Benchmark for C4N4S3 (Pbcn)

Volume
- experiment: 16.31 Å³/atom (293 K, diffraction)
- calculated, r2SCAN+rVV10: 15.42 Å³/atom